Computed values

crystal & space group & case & theory & remark & result & observed \\
\hline
Ag2ClI & P4mm & - & GW (G0W0@PBEsol) & - & calculated energy gap 2.23 eV & - \\
Ti$_{2}$CN & Cmmm & under +3% shear between [100] and [010] & DFT (LDA) & - & DOS near E$_{F}$ (about ±0.4 eV) 0.309 states/eV per atom & - \\
Pd3Pb2S2 & R-3m & -1% uniaxial strain along [11-20] & DFT-PBEsol & - & E(ε) − E(0) 0.357 meV/atom; longitudinal stress in uniaxial tension (+) or compression (−) -0.562 GPa & - \\
rocksalt YN & - & (001) plane strained biaxially by +0.8% & DFT (LDA) & - & E(ε) − E(0) 2.227 meV/atom; avg. in-plane stress (+ = tension) 3.140 GPa & - \\
SnMn$_{2}$NiO$_{6}$ & R3 & (0001) plane strained biaxially by +3% & DFT-PBE & - & largest local spin magnetic moment μ$_{spin}$ 4.061 μB; E(ε) − E(0) 16.17 meV/atom; avg. in-plane stress (+ = tension) 8.205 GPa & - \\
HgPbSSe & P3m1 & - & DFT-PBEsol & - & V/N 32.2 Å^3/atom & - \\
xenotime YPO4 & I41/amd & +4.5% shear strain between [100] and [001] & PET-MAD-S 1.6 (machine-learned potential) & without LO-TO splitting & highest optical phonon frequency at Γ 1020 cm-1 & unstrained YPO4 (I41/amd): highest zone-centre phonon 1058 cm⁻¹ (Raman) \\
Sn5SSe2Te2 & Imm2 & - & DFT-PBEsol & - & lattice parameter along the a axis 4.269 Å; unit cell dimension b 6.084 Å; lattice parameter c 21.35 Å; density 6.221 g/cc; mean nearest-neighbour (NN) spacing 2.962 Å & - \\